Calculated properties

1. rhombohedral In₂Ga₃P₂As₃ in R3m: WC (remark: doubtful: it includes the strain energy of another functional's geometry) E_form -0.26 eV per atom
2. monoclinic MnSbO₂I in P2₁/m, at the lattice parameters of CdSbO₂I: r²SCAN lowest optical-branch frequency at the BZ center (negative for an imaginary mode) 34.70 cm-1
3. orthorhombic Hf₃NbC₄ in Pmmm: r²SCAN density of states within about 0.2 eV of the Fermi energy 0.202 states/eV per atom, Voigt–Reuss–Hill shear modulus 207.7 GPa, Young's modulus E in the Hill approximation 495.8 GPa, ν_VRH 0.194, polycrystalline longitudinal sound velocity 6.862 km s⁻¹, transverse wave speed cT in a polycrystalline solid 4.230 km s⁻¹
4. rhombohedral Ti₂PtAl₃ in R3̄m: HISS lowest optical-branch frequency at the BZ center (negative for an imaginary mode) 84.57 cm-1
5. tetragonal Ag₂HgSiSe₄ in I4̄2m, applied [110]–[001] shear of +2.25%: HISS theoretical energy gap 1.34 eV
6. rhombohedral Mg₃Zn₄O₇ in R3m: r²SCAN a 3.225 Å, length of lattice vector c 55.09 Å, crystal density 4.481 g/cm3, nearest-neighbor distance averaged over all atoms 1.969 Å, shortest Mg–X distance (X in the first shell) 1.962 Å, maximum distance from Mg to its first-shell neighbors 1.978 Å
7. tetragonal Zr₄PtAu in P4/mmm: PET-OMat-S (machine-learned potential) average volume per atom 20.7 Å³ per atom
8. 2H-tungsten disulfide: r2SCAN+rVV10 average volume per atom 18.1 Å³ per atom [experiment: volume = 17.68 Å³/atom (diffraction)]
9. Mg2Zn2S3Te in Amm2: PBEsol theoretical minimum direct band gap 0.950 eV
10. cubic Pb₄GeSn₃ in P4̄3m: PBEsol average volume per atom 36.4 Å³ per atom
11. SrO2 in Cmcm: HSE06 theoretical minimum direct band gap 4.842 eV
12. VIr3 in Pm-3m, +1.5% uniaxial strain along [001]: r²SCAN (remark: without LO-TO splitting) highest Γ-point phonon frequency 184 cm-1
13. trigonal Cd₃Hg₂Zn₃S₈ in P3m1: r2SCAN0 theoretical minimum direct band gap 2.511 eV
14. monoclinic NiAuBi₃ in P2₁/m, applied [010]–[001] shear of +2.25%: HSE06 theoretical energy gap 0.00 eV
15. cubic TaOs₃ in Pm3̄m: vdW-DF3-opt2 density of states within about 0.2 eV of the Fermi energy 1.012 states/eV per atom, mean carrier speed at the Fermi energy 4.890 10⁵ m/s
16. Pb3CdS2Se2 in R3m, +3.6% shear strain between [11-20] and [1-100]: r²SCAN lowest optical-branch frequency at the BZ center (negative for an imaginary mode) 28.40 cm-1